First-principles data

Calculations on a (11-20)-oriented ordered Ga0.25Al0.75Sb surface in #160 (8.8 Å film) with PBE yield an ionisation energy of 4.78 eV. Calculations on a (110)-oriented zinc blende GaP surface (11.5 Å film) with PBE+D4 yield an ionisation energy of 5.32 eV. Experiment gives it an ionisation energy of 6.01 eV ((110) face). Calculations on a (11-20)-oriented ordered In0.5Al0.5N surface in #156 (10.0 Å film) with r2SCAN yield an ionisation energy of 5.43 eV. Calculations on the (11-20) surface of InAlPAs in P3m1 (4.1 Å film) with HSE06@PBE yield an ionisation energy of 6.01 eV. With r2SCAN, we obtain for the (11-20) surface of CdZn4Se5 in R3m (6.2 Å film) an ionisation energy of 5.98 eV. With HSE06@PBE, we obtain for a (11-20)-oriented AlLaH6 surface in #166 (6.4 Å film) an ionisation energy of 5.89 eV. With r2SCAN+rVV10, we obtain for a free-standing 2D crystal of ZrHf2Se4Te2 in #12 (1 layer) an ionisation energy of 5.02 eV. Calculations on the (001) surface of ZnP2 in P41212 (13.8 Å film) with HSE06@PBE yield an ionisation energy of 5.50 eV.